Benchmark for Ba2TbNbO6 (I4/m)

Lattice constant a. Calculations give 5.975 Å with r2SCAN meta-GGA, 5.971 Å with revPBE+D3, 6.007 Å with GGA-PBE, 5.955 Å with r2SCAN+D3, 5.965 Å with PBE+D3, 5.909 Å with HSEsol, 6.077 Å with BLYP, 5.871 Å with DFT-LDA, 6.066 Å with RPBE, 5.961 Å with HSE06 hybrid DFT, 5.963 Å with r2SCANh, 5.926 Å with GGA-PBEsol, 5.961 Å with PBE0 and 6.023 Å with B3LYP. Measurements give 5.984 Å (diffraction).

Lattice constant c. Calculations give 8.545 Å with revPBE+D3, 8.472 Å with r2SCAN0, 8.497 Å with PBE0, 8.484 Å with GGA-PBEsol, 8.435 Å with HSEsol, 8.497 Å with HSE06 hybrid DFT, 8.641 Å with RPBE, 8.5 Å with r2SCAN+D3, 8.423 Å with DFT-LDA, 8.534 Å with PBE+D3, 8.576 Å with GGA-PBE, 8.661 Å with BLYP, 8.518 Å with r2SCAN meta-GGA and 8.623 Å with revPBE. In the lab it is 8.482 Å (diffraction).

Volume. Calculations give 15.18 Å³/atom with PBE+D3, 15.1 Å³/atom with HSE06 hybrid DFT, 15.47 Å³/atom with GGA-PBE, 15.11 Å³/atom with r2SCAN+D4, 15.1 Å³/atom with PBE0, 15.21 Å³/atom with r2SCAN meta-GGA, 15.9 Å³/atom with RPBE, 15.78 Å³/atom with revPBE, 15.07 Å³/atom with r2SCAN+D3, 14.73 Å³/atom with HSEsol, 15.56 Å³/atom with B3LYP, 14.9 Å³/atom with GGA-PBEsol, 14.52 Å³/atom with DFT-LDA and 14.7 Å³/atom with HSE06+D3. Experiment gives 15.19 Å³/atom (diffraction).